Simulation summary

With PBE, we obtain for Zr4RuPt3Si4 [Pm] a minimum distance from Ru to its nearest neighbors of 2.424 angstrom and a maximum first-shell Ru–neighbour separation r_max of 2.491 angstrom.

Calculations on Ga2CdGeN4 [I-4, tetragonal] with SevenNet-l3i5 (machine-learned potential) yield an elastic stiffness coefficient c44 of 108.4 GPa.

Calculations on PtSi [P213, cubic] with PET-MAD-S 1.6 (machine-learned potential) yield a mean atomic volume of 15 Å³ per atom. Measurements on PtSi (Pnma) find a volume of 14.79 Å³/atom (diffraction).

With r2SCAN, we obtain for Sn2CuAu [Pnnm, orthorhombic] (+2% axial strain along [010] at fixed cross-section) an average distance from each atom to its closest neighbor of 2.697 angstrom, a minimum distance from Cu to its nearest neighbors of 2.635 angstrom and a maximum first-shell Cu–neighbour separation r_max of 2.903 angstrom.